Simulation summary

When a neutral Ga antisite on the In site (site 2 of 2) in Sc2In2GaN5 [R3m] (30-atom cell, μi = μi(pure element)) is calculated with optB88-vdW (remark: doubtful: it includes the strain energy of another functional's geometry), the formation energy is -0.70 eV.
We ran WC on the (11-20) surface of Al2PSb [R3m] (8.2 Å film) (remark: doubtful: it includes the strain energy of another functional's geometry) and found that its surface energy is 0.61 J/m2.
We ran rev-vdW-DF2 on a Si2CGe(110) slab [I-42d] (film thickness 5.3 Å) and found that its calculated band gap is 0.00 eV.
Measurements on NbN (phase not stated) find a work function of 3.92 eV. We ran DFT (PBEsol) on an anti-NiAs-type niobium nitride(10-10) slab (film thickness 7.7 Å) and found that its work function is 3.66 eV.
When a sheet of Si2AsP is calculated with DFT (PBE), the mean distance to the nearest neighbour is 2.317 Å, the height between the outermost atoms is 4.801 Å, the lattice constant a is 3.614 Å, the lattice constant b is 20.96 Å, the mean distance from P to its 3 nearest neighbours is 2.297 Å and the mean distance from As to its 3 nearest neighbours is 2.401 Å.
We ran r2SCAN meta-GGA on a Ta3MoCo2(110) slab [Fmm2] (film thickness 8.5 Å) (remark: doubtful: it includes the strain energy of another functional's geometry) and found that its surface energy is 3.06 J/m2.
We ran r2SCAN+rVV10 on a TiNi2AuZn2(110) slab [P4mm] (film thickness 4.2 Å) (remark: doubtful: it includes the strain energy of another functional's geometry) and found that its surface energy is 1.74 J/m2.
When Cd2Bi2S4IBr [Cm] is calculated with DFT (PBEsol), the mean electron effective mass is 0.30 m_e.
When a PtNiTe2(11-20) slab [R3m] (film thickness 3.9 Å) is calculated with DFT (PBEsol), the ionization energy is 5.03 eV.
We ran DFT (PBEsol) on Al3InP2As2 [Pm] and found that its density is 3.708 g/cm³, its mean distance to the nearest neighbour is 2.408 Å, its lattice constant a is 5.670 Å, its lattice constant b is 4.013 Å, its lattice constant c is 8.020 Å and its β of the conventional cell is 90.11 °.
When a neutral H interstitial in GeC2Si5 [Amm2] (32-atom cell, μi = μi(pure element)) is calculated with r2SCAN+rVV10 (remark: doubtful: it includes the strain energy of another functional's geometry), the formation energy is 1.08 eV.
When InGa3Se3S [P3m1] is calculated with PBE+D3(BJ), the bulk modulus is 30 GPa.
Experimentally, SrCO3 (Pnma) has a = 5.997, b = 5.09, c = 8.358 Å (diffraction, on the paper's own axes) and a density of 3.8 g/cm³ (strontianite, specific gravity). We ran DFT (PBEsol) on strontianite (SrCO3) [Pnma] and found that its lattice constant a is 5.951 Å, its lattice constant b is 5.103 Å, its lattice constant c is 8.414 Å, its density is 3.838 g/cm³, its mean distance to the nearest neighbour is 1.546 Å and its shortest distance between two atoms is 1.294 Å.
When Mn6MgInC2 [Fm-3m] is calculated with DFT (PBEsol), the density of states within about 0.4 eV of the Fermi level is 0.941 states/eV per atom, the spin polarisation near the Fermi level is -27.73 %, the shear modulus (Hill average) is 96.47 GPa, the largest spin moment on one atom is 1.619 μB, the energy of mixing from Mn3InC and Mn3MgC in the Pm-3m structure is -4.697 meV/atom and the transverse speed of sound in a polycrystal is 3.666 km/s.
We ran DFT (PBEsol) on a MnP-type palladium monogermanide(001) slab [Pnma] (film thickness 12.4 Å) and found that its work function is 4.53 eV.
When an Ir2SbAsS2(001) slab [P2_1] (film thickness 5.9 Å) is calculated with DFT (PBEsol), the surface energy is 1.30 J/m2.